According to r2SCAN meta-GGA, Zr3IrS [Cmcm] has a volume per atom of 20 Å³/atom.

According to r2SCANh, Cu₁₆Zn₈SnGe₇S₃₂ [P4̄2m, No. 111] has a volume per atom of 19 Å³/atom.

According to r2SCAN meta-GGA, CoPdSb2 [P-3m1] has a volume per atom of 19 Å³/atom.

According to r2SCAN meta-GGA, Tb₂CoAl₄Ge₂ [I4/mmm, No. 139] has a volume per atom of 18 Å³/atom.

According to r2SCAN+rVV10, C6H4O4N2 [P-1] has a volume per atom of 10 Å³/atom.

At the r2SCAN+rVV10 level, Pb₄Bi₂Se₇ [C2/m, No. 12] shows a volume per atom of 30 Å³/atom.

At the r2SCAN meta-GGA level, A15 Nb (without spin polarization) shows a volume per atom of 19 Å³/atom. Experimentally, Nb (Im-3m) has a volume of 18.07 Å³/atom (diffraction).

At the r2SCAN meta-GGA level, UWO₅ [P222₁, No. 17] shows a volume per atom of 14 Å³/atom.

According to r2SCAN meta-GGA, Cu₂CdSiSeS₃ [Cm, No. 8] has a volume per atom of 20 Å³/atom.

According to r2SCAN meta-GGA, Y₆Ni₂Hg [Immm, No. 71] has a volume per atom of 25 Å³/atom.

At the r2SCAN meta-GGA level, Li₄Ta₃NbO₁₂ [R3, No. 146] shows a volume per atom of 11 Å³/atom.

At the r2SCAN+rVV10 level, Mg₂Be₁₇ [R3̄m, No. 166] shows a volume per atom of 9 Å³/atom.

At the r2SCAN meta-GGA level, α-ZrPt shows a volume per atom of 19 Å³/atom. When ZrPt (Pm-3m) is measured, the volume is 18.13 Å³/atom (diffraction).

At the r2SCAN meta-GGA level, KLiZnTe2 [I-4m2] shows a volume per atom of 29 Å³/atom.

According to HSE06 hybrid DFT, pseudobrookite Fe₂TiO₅ has a volume per atom of 11 Å³/atom. In the lab, it shows a volume of 11.32 Å³/atom (diffraction).

According to r2SCANh, NiMo₁₇N₃₆ [R3m, No. 160] has a volume per atom of 9 Å³/atom.

According to r2SCAN meta-GGA, MAX-phase Nb₂GeC (without spin polarization) has a volume per atom of 14 Å³/atom.

At the r2SCAN meta-GGA level, LaAg2Zn3 [P6/mmm] shows a volume per atom of 19 Å³/atom.

According to r2SCAN+rVV10, MgGeF6 [R-3] has a volume per atom of 11 Å³/atom.

According to r2SCAN+U, spinel CoGa₂O₄ has a volume per atom of 10 Å³/atom.

According to r2SCAN+rVV10, ZnS [P6₂22, No. 180] has a volume per atom of 18 Å³/atom. Experimentally, ZnS (16-layer polytype, P63mc) has a volume of 19.78 Å³/atom (diffraction).

According to r2SCAN meta-GGA, NiIrSi [Pnma, No. 62] has a volume per atom of 12 Å³/atom.

According to r2SCAN meta-GGA, Sr₂Au₃Bi [Fmmm, No. 69] has a volume per atom of 28 Å³/atom.

According to r2SCAN+rVV10, Au₇Zn [Fm3̄m, No. 225] has a volume per atom of 17 Å³/atom.

At the r2SCAN meta-GGA level, Hf₂NbMn₃ [Amm2, No. 38] shows a volume per atom of 17 Å³/atom.

At the r2SCAN meta-GGA level, Pu [I4/mmm, No. 139] shows a volume per atom of 24 Å³/atom. In the lab, Pu (P21/m) shows a volume of 20.03 Å³/atom (diffraction).

According to DFT (PBEsol), SnB4O7 [Pmn21] has a volume per atom of 8 Å³/atom.

At the r2SCAN+rVV10 level, MnTiSe4 [P2/m] shows a volume per atom of 22 Å³/atom.

According to r2SCAN meta-GGA, Ni3Zn4 [P63/m] has a volume per atom of 12 Å³/atom.

At the r2SCAN+rVV10 level, YHf₂In₄ [I4/mmm, No. 139] shows a volume per atom of 23 Å³/atom.

According to HSE06 hybrid DFT, Ca₃PbV₁₂O₃₂ [C2/m, No. 12] has a volume per atom of 14 Å³/atom.

According to r2SCAN+rVV10, KAg₃TiSe₄ [P4̄3m, No. 215] has a volume per atom of 28 Å³/atom.